When AlBNP in #156 (uniaxially strained by -1.5% along [1-100]) is calculated with PET-MAD-S 1.6+D3(BJ) (machine-learned potential), the volume is 11.2 Å³/atom.
We ran DFT (PBEsol) on ordered Mg0.5Zn0.5O in #160 and found that its volume is 11.9 Å³/atom.
When cesium silver bismuth chloride double perovskite is calculated with DFT (PBEsol) (remark: without LO-TO splitting), the highest zone-center phonon frequency is 274 cm-1. Experiment gives Cs2AgBiCl6 (Fm-3m) a highest zone-centre phonon of 280 cm⁻¹ (single crystal, Raman spectroscopy at 532 nm).
When AlBN2 in P-4m2 (+4.5% shear strain between [001] and [100]) is calculated with HSE06@PBE, the calculated smallest direct gap is 4.486 eV.
We ran DFT (PBE) on AuCu3-type ScIn3 in Pm-3m and found that its volume is 23.5 Å³/atom. In experiments on it, the volume is 22.18 Å³/atom (diffraction).
We ran DFT (PBE) on Cu2AgTi in #119 and found that its density of states within about 0.2 eV of the Fermi level is 0.854 states/eV per atom and its mean Fermi velocity is 2.699 10⁵ m/s.
We ran GFN1-xTB (tight binding) on zincblende beryllium selenide (under 6 GPa) and found that its volume is 16.0 Å³/atom.
When ScInAlN3 in P3m1 is calculated with r2SCAN+rVV10 (remark: doubtful), the hole mass (harmonic mean over directions) is 0.704 m_e.